Q: What does DFT-PBE give for strontium hafnium niobium oxide (Sr₂HfNbO₆) (#123)?
A: The bulk modulus K is 166 GPa.

Task: estimate the optB88-vdW result for massicot (lead(II) oxide) (Pbcm input cell).
Answer: E_form -1.3 eV/atom
When it is measured, the formation enthalpy is -217.3 kJ/mol, or -1.126 eV per atom (at 298 K).